Simulation summary

monoclinic lithium oxide LiO (space group C2/m, no. 12), -1.2% uniaxial strain along [010] / PET-OMat-S+D3(BJ) (machine-learned potential) / volume: 9 Å³ per atom; vs measured: unstrained LiO (P63/mmc): volume 8.47 Å³/atom (diffraction)
trigonal Ta4W2Mo3 intermetallic (space group P-3m1, no. 164) / MS0 / volume: 16 Å³ per atom
orthorhombic Hg2AgBSe4 (space group Pmn2_1, no. 31) / r²SCAN / volume: 24 Å³ per atom
tetragonal BaMgAl3 intermetallic (space group I-4m2, no. 119) / r²SCAN / volume: 25 Å³ per atom
monoclinic CaSi2O5 / MACE-MPA-0+D3(BJ) (machine-learned potential) / volume: 10 Å³ per atom; vs measured: volume 10.00 Å³/atom (diffraction)
monoclinic NiAg3In2 intermetallic (space group P2/m, no. 10) / HSE06 / volume: 18 Å³ per atom
La3RuZn2 (space group P4/mmm), -1.6% biaxial strain in the (001) plane / HISS / volume: 25 Å³ per atom
orthorhombic GaAl2Zn3Y3La3 (space group Imm2, no. 44) / MACE-MPA-0 (machine-learned potential) / volume: 25 Å³ per atom